Computed values

Q: What does r2SCAN meta-GGA give for a freestanding sheet of alpha-antimony tritelluride (3-layer)?
A: The electron affinity is 4.25 eV.

Q: What does HSE06 hybrid DFT give for the (11-20) surface of CdZnS2 in R3m (7.9 Å film)?
A: The electron affinity is 3.60 eV.

Q: What does DFT (PBEsol) give for a freestanding sheet of rhombohedral germanium monoselenide (2-layer) (remark: doubtful)?
A: The electron affinity is 4.61 eV.
When GeSe (Pnma) is measured, the electron affinity is 4.27 eV (ionisation energy less the band gap).

Q: What does HSE06@PBE give for rock-salt lead(II) selenide (001) in Fm-3m (15.5 Å thick)?
A: The electron affinity is 3.66 eV.
Experimentally, PbSe (Fm-3m) has an electron affinity of 4.2 eV.

Q: What does PBE+D3 give for a freestanding sheet of BiSbTe3 in P2/m (2-layer)?
A: The electron affinity is 4.15 eV.

Q: What does DFT (PBE) give for the (100) surface of BVS4 in I-4 (5.1 Å film)?
A: The electron affinity is 5.40 eV.

Task: estimate the RPBE result for a freestanding sheet of ordered MoS1.5Te0.5 (remark: doubtful).
Answer: electron affinity 4.46 eV

Q: What does revPBE give for ordered GeS0.2Te0.8 (010) in Cm (8.3 Å thick)?
A: The electron affinity is 3.89 eV.

Task: estimate the vdW-DF-cx result for the (0001) surface of ilmenite CdSnO3 in R-3 (5.0 Å film).
Answer: electron affinity 4.02 eV

Q: What does DFT (PBE) give for the (111) surface of antifluorite Li2S in Fm-3m (13.2 Å film)?
A: The electron affinity is 1.07 eV.

Task: estimate the revPBE result for a sheet of Al5GaTe3Se3 (remark: doubtful).
Answer: electron affinity 3.10 eV

Q: What does DFT (PBEsol) give for trigonal LN (11-20) (10.3 Å thick)?
A: The electron affinity is 3.87 eV.
Experimentally, LiNbO3 (R3c) has an electron affinity of 1.5 eV.